When Sc5RhPd4 in P4/mmm is calculated with vdW-DF-C09, the average DOS within approximately ±0.2 eV of the Fermi level is 0.637 states/eV per atom.
We ran r²SCAN on MnTeS₂ in R3̄m, #166 (-1% biaxial strain in the (0001) plane) (remark: doubtful) and found that its element-resolved orbital moment for the most magnetic element is 0.004 Bohr magnetons, its elastic strain energy is 1.513 meV per atom and its half-trace of the in-plane stress tensor (compression negative) is -1.159 GPa.
We ran HISS+SOC on PdRbCsC₂ in P3m1, #156 and found that its cell volume per atom is 28.0 Å³/atom.
When PdV₅ in C2/m, #12 is calculated with HSE, the ΔEf is -0.17 eV per atom.
We ran PBEsol0 on C3H3IO2 in Cmce (at 0.5 GPa) and found that its computed band gap is 4.28 eV.
When Xe in P6₃/mmc, #194 is calculated with rVV10, the energy relative to fcc is -0.04 meV per atom.
We ran r²SCAN on Cu₄Si in I4/m, #87 and found that its average DOS within approximately ±0.2 eV of the Fermi level is 0.245 states/eV per atom.
When W₂TaZrC₄ in C2/m, #12 (at 3 GPa) is calculated with r²SCAN, the average DOS within approximately ±0.2 eV of the Fermi level is 0.214 states/eV per atom.
We ran PBEsol+DMFT on AgPdBr₆ in C2/m, #12 and found that its computed band gap is 0.00 eV.
When Al₂STe₂ in Imm2, #44 is calculated with RPA@r²SCAN, the ΔEf is -0.86 eV per atom.
We ran HSE06+D3(BJ) on C12Cl8N4O2 in C2/m and found that its ΔEf is 0.04 eV per atom.
When CuGeF4 in C2/c (at 3 GPa) is calculated with AM05, the magnetic moment is 0.17 μB per atom.
When GeZrO₃ in Pm3̄m, #221 is calculated with HSEsol, the E_onset (α = 10 μm⁻¹) is 3.280 eV, the reflectivity at 589 nm is 22.80 %, the 589 nm refractive index is 2.828, the imaginary part of the refractive index at 589 nm is 0.000, the 193 nm refractive index is 1.740 and the imaginary part of the refractive index at 193 nm is 2.047.
We ran MACE-MPA-0 (machine-learned potential) on rock-salt CdTe in Fm-3m (+0.75% biaxial strain in the (110) plane) and found that its elastic strain energy is 0.705 meV per atom and its half-trace of the in-plane stress tensor (compression negative) is 0.516 GPa.
When BiNiPd₆ in P4/mmm, #123 is calculated with GGA-PBEsol, the compression modulus is 173 GPa.
When AuAg₂RbS₂ in C2/c, #15 is calculated with GGA-PBEsol, the computed band gap is 1.51 eV.
When WNbCr₂N₄ in P3m1, #156 (-0.8% biaxial strain in the (0001) plane) is calculated with r²SCAN (remark: doubtful), the elastic strain energy is 2.557 meV per atom.
When C₈H₁₀N₁₄O₄ in P1̄, #2 (-1% biaxial strain in the (001) plane) is calculated with r²SCAN+D3(BJ) (remark: doubtful), the electron effective mass m* is 4.90 m₀.
We ran SevenNet-0 (machine-learned potential) on TiCo2PtSi4 in Pm and found that its ΔEf is -0.51 eV per atom.
When V5ReFe4 in P4/mmm is calculated with rVV10, the C13 is 160.8 GPa, the C33 is 304.6 GPa, the C44 is 81.28 GPa, the maximum site-projected spin moment is 1.103 Bohr magnetons, the Poisson's ratio (Voigt–Reuss–Hill average) is 0.334 and the isotropic aggregate VP is 6.077 km s⁻¹.
We ran HSE06+D3 on SiI₃At in Pmn2₁, #31 and found that its computed smallest direct gap is 3.345 eV and its harmonic average of the effective mass of holes over crystal directions is 1.229 m₀.
When coronene (C₂₄H₁₂) (at 4 GPa) is calculated with r²SCAN+rVV10, the cell volume per atom is 8.0 Å³/atom. Experiment gives C24H12 (P21/c) at ambient pressure a volume of 9.85 Å³/atom (diffraction).
We ran r²SCAN on NiAu3In in I4mm (-2% biaxial strain in the (100) plane) and found that its average DOS within approximately ±0.2 eV of the Fermi level is 0.498 states/eV per atom, its elastic strain energy is -0.237 meV per atom and its half-trace of the in-plane stress tensor (compression negative) is 0.014 GPa.
We ran GGA-PBEsol on Rb2GeBr2I2 in I4/mmm (-1% biaxial strain in the (001) plane) and found that its electron effective mass m* is 0.15 m₀.
We ran DFT-LDA on AuMn₃Nb₂ in P6₃/mmc, #194 (remark: doubtful: it includes the strain energy of another functional's geometry) and found that its ΔEf is -0.09 eV per atom.
When TaZrI₆ in P3̄1m, #162 is calculated with DFT-LDA (remark: doubtful: a missing or small moment may come from starting with too little spin, or none), the computed band gap is 0.00 eV.
We ran vdW-DF2 on Ta2In2O2BrCl7 in P1 and found that its computed smallest direct gap is 1.450 eV.
When GaCo₂CuTe₄ in I4̄2m, #121 is calculated with DFT-LDA (remark: not the ground state; doubtful: it includes the strain energy of another functional's geometry), the ΔEf is 0.00 eV per atom.
When Au₂Cs₄AsP in Amm2, #38 (-0.8% uniaxial strain along [100]) is calculated with HSE, the unit-cell edge length a is 6.776 Å, the b is 11.07 Å, the unit-cell parameter c is 7.803 Å, the crystal density is 5.852 g/cm^3, the average nearest-neighbour interatomic distance is 3.056 Å and the shortest As–neighbor distance in the first coordination shell is 2.512 Å.
When CClF3 in Cmc21 (at 4 GPa) is calculated with PBEsol+D3(BJ), the frequency of the lowest Γ-point optical mode (negative values denote imaginary frequencies) is 51.53 cm^-1.
We ran optB88-vdW on NaHSe in Ama2, #40 and found that its computed band gap is 2.31 eV.
When Al₃FeRu₄ in P4/mmm, #123 (-2.25% uniaxial strain along [001], other dimensions held) is calculated with r²SCAN, the average DOS within approximately ±0.4 eV of the Fermi level is 0.610 states/eV per atom, the maximum site-projected spin moment is 2.768 Bohr magnetons, the elastic strain energy is 8.569 meV per atom and the longitudinal stress in uniaxial tension (+) or compression (−) is -8.966 GPa.